In4Al2Sb3As3 in P-4m2, tetragonal, at the lattice parameters of In4Ga2Sb3As3
functional: hybrid DFT (HSE06)
theoretical band gap: 0.50 eV

WIrCu4 in F-43m, cubic
functional: rSCAN
density of states within about 0.2 eV of the Fermi level: 0.574 states/eV per atom

antiperovskite Fe3CuN
functional: DFT (LDA)
lowest optical phonon at the zone centre (negative if imaginary): 123.9 cm⁻¹

MoPO5 in C2/c, monoclinic, at 8 gigapascals
functional: DFT (r2SCAN)
theoretical band gap: 0.00 eV

Ru2Al3 in I4/mmm, tetragonal
functional: DFT (PBEsol)
energy of formation: -0.67 eV per atom

TiTaCo2Al4 in Pmm2, orthorhombic, (010) plane strained biaxially by -0.75%
functional: DFT (r2SCAN)
lattice constant a: 2.866 Å
lattice constant b: 4.342 Å
lattice constant c: 8.901 Å
density: 6.816 g/cm³
mean distance to the nearest neighbour: 2.491 Å
shortest distance from Al to its first shell of neighbours: 2.406 Å

InAl5AsSb5 in P3m1, trigonal
functional: revPBE0
volume: 29.4 Å³ per atom

Y4ZrN5 in I4/m
functional: r²SCAN-L
density of states within about 0.2 eV of the Fermi level: 0.150 states/eV per atom

TaTiMo5Pd in Immm, orthorhombic
functional: PET-OMat-S (machine-learned potential)
energy of formation: 0.00 eV per atom

BaCoCu2 in R-3m, rhombohedral
functional: DFT (r2SCAN)
net moment: 0.53 μB per atom

C22F14 in C2/m, at 2 GPa
functional: HSE06+D3
volume: 11.3 Å³ per atom
expt.: C22F14 (C2/m) at ambient pressure: volume = 12.50 Å³/atom (diffraction)

In2AlPAs2 in P3m1, trigonal, at 3 gigapascals
functional: DFT (r2SCAN)
volume: 24.6 Å³ per atom